According to GW (G0W0 from r²SCAN), K2CdSnBr6 (space group R3) has a calculated smallest direct gap of 3.823 eV.
According to HSE06 hybrid DFT, KMnCl3 (space group Pm-3m) (-2% biaxial strain in the (111) plane) has a mean electron mass of 0.35 m_e.
According to BEEF-vdW, SnAg2SbBi2 (space group Cm) has a volume of 29 Å³/atom.
According to HSE06 hybrid DFT, orthorhombic CeCuHf2N4 (space group No. 63) ((001)-plane biaxial strain: +1.6%) has a net moment of 0.1 μB/atom.
At the HSE06 hybrid DFT level, tetragonal FeCo2Al4 (space group No. 139) (remark: doubtful) shows a calculated band gap of 0.0 eV.
According to SCAN, hexagonal ZrCo6Ge4Si2 (space group No. 187) has a density of states within about 0.4 eV of the Fermi level of 0.531 states/eV per atom.
At the PET-OMat-S (machine-learned potential) level, monoclinic MnPt2Ni4 (space group No. 12) shows a bulk modulus of 201 GPa.
According to r2SCAN meta-GGA, rhombohedral NaAg2AlCl6 (space group No. 146) has a hole mass (harmonic mean over directions) of 2.826 m_e.
Measurements on CoFe (Pm-3m) find a saturation moment per atom of 2.4 μB (nearly complete atomic order). According to r2SCAN meta-GGA, orthorhombic CoFe (space group No. 67) has a net moment of 2.3 μB/atom.
At the vdW-DF3-opt1 level, tetragonal Pd8Li (space group No. 139) shows a volume of 14 Å³/atom.
At the r2SCAN meta-GGA level, tetragonal K2GeBr4 (space group No. 139) shows a mean electron mass of 0.19 m_e.
At the EAM (force field) level, tetragonal Fe4Pt6CoNi (space group No. 123) (at p = 2 GPa) shows a volume of 13 Å³/atom.
According to GGA-PBEsol, cubic GaSb (gallium antimonide) (space group No. 205) ((111)-plane biaxial strain: -0.8%) has a density of states within about 0.4 eV of the Fermi level of 0.206 states/eV per atom, an energy relative to the unstrained cell of 1.221 meV/atom and a mean in-plane stress, positive in tension of -0.851 GPa.
At the rVV10 level, monoclinic C4MnNS5 (space group No. 15) shows a hole mass (harmonic mean over directions) of 2.547 m_e.
According to r2SCAN meta-GGA, PbBiSe2F (space group P4/nmm) (on the lattice of BaBiSe2F) has an onset of strong absorption (10 per μm) of 1.305 eV, a reflectance at 589 nm of 50.22 %, a refractive index at 589 nm of 3.503, an extinction coefficient at 589 nm of 2.805, a refractive index at 193 nm of 1.136 and an extinction coefficient at 193 nm of 1.638.
At the HSE12s level, a two-dimensional structure of Sn4Se3Te (biaxial strain ε_∥ = +2.25%) shows a calculated band gap of 1.6 eV.
According to HSE06+D3, monoclinic Bi3SbSe2Te4 (space group No. 6) (+2% (010) biaxial strain, out-of-plane dimension fixed) has a mean distance to the nearest neighbour of 2.993 Å, a shortest distance from Se to its first shell of neighbours of 3.012 Å and a longest distance from Se to its first shell of neighbours of 3.172 Å.
According to PET-MAD-S 1.6 (machine-learned potential), trigonal Mg3Cu2Zn2P4 (space group No. 164) (uniaxial [11-20] strain of -2.4%, laterally clamped) has an energy relative to the unstrained cell of 5.255 meV/atom and a uniaxial stress, positive in tension of -4.472 GPa.
According to rev-vdW-DF2, tetragonal Cu2MoTe4 (space group No. 121) has a shear modulus (Hill average) of 17.67 GPa, a Young's modulus (Hill average) of 43.47 GPa, an elastic constant C11 of 66.08 GPa, an elastic constant C12 of 13.96 GPa and an elastic constant C13 of 13.77 GPa.
At the TASK level, PdSn3 (space group Pmmn) (+1% biaxial strain in the (001) plane) shows a calculated band gap of 0.0 eV.
At the r²SCAN+SOC level, tetragonal Ta2MnAu9 (space group No. 123) shows a net moment of 0.4 μB/atom.
At the rMGGAC level, rhombohedral LaNa3Se3 (space group No. 148) shows a mean electron mass of 1.48 m_e.
According to HISS, trigonal Nb3Mn8Zn (space group No. 156) has a calculated band gap of 0.0 eV.
As measured, unstrained Cs2PtBr6 (Fm-3m) has an optical gap of 1.88 eV (powder). According to GGA-PBEsol, cubic Cs2PtBr6 (cesium hexabromoplatinate) (space group No. 225) (using the Cs2NpBr6 cell parameters) has a calculated smallest direct gap of 1.500 eV.